Calculated properties

| crystal | symmetry | case | measured | method | remark | result |
|---|---|---|---|---|---|---|
| monoclinic HfWO4 | Pc, no. 7 | - | - | MACE-MPA-0 (machine-learned potential) | - | polycrystalline shear modulus in the Voigt-Reuss-Hill approximation 64.57 GPa; isotropic Young's modulus in the Voigt–Reuss–Hill (VRH) scheme 173.7 GPa; VRH Poisson's ratio 0.345; polycrystalline longitudinal sound velocity 5.207 km/s; S-wave velocity of the polycrystalline material 2.534 km/s; θD from elastic constants 373.0 K |
| GeSi2 | I-4m2 | - | - | MACE-MPA-0 (machine-learned potential) | without LO-TO splitting | highest phonon wavenumber at q = 0 (without LO–TO splitting) 393 cm⁻¹ |
| Cs2SnPbBr3Cl3 | Pmmm | - | - | DFT (r2SCAN) | - | theoretical Eg (direct) 1.157 eV |
| cubic ordered Sn0.5Ge0.5 | F-43m, no. 216 | - | - | RPBE | - | cell volume per atom 32 Å³/atom |
| Ti3AlSi | Pm-3m | - | - | PET-MAD-S 1.6 (machine-learned potential) | - | cell volume per atom 19 Å³/atom |
| orthorhombic ordered Sr0.5Ba0.5TiO3 | Pmm2, no. 25 | with the lattice vectors of SrBaZr2O6 | Sr0.5Ba0.5TiO3 (alloy, Pm-3m): smallest direct gap = 3.96 eV (film, optical transmittance) | DFT-PBEsol | - | theoretical Eg (direct) 2.163 eV |
| hexagonal Mg5In | P-62m, no. 189 | under uniaxial strain of -1.5% in the [0001] direction | - | PET-MAD-S 1.6 (machine-learned potential) | - | cell volume per atom 22 Å³/atom |
| TaWS2Se2 | - | 2D form, both in-plane lattice constants changed by +1% | - | DFT-PBEsol | - | mean nearest-neighbour distance 2.462 Å; z_max − z_min of the atomic positions 3.212 Å; d_min(Se–first shell) 2.542 Å; distance from Se to its farthest first-shell neighbor 2.593 Å |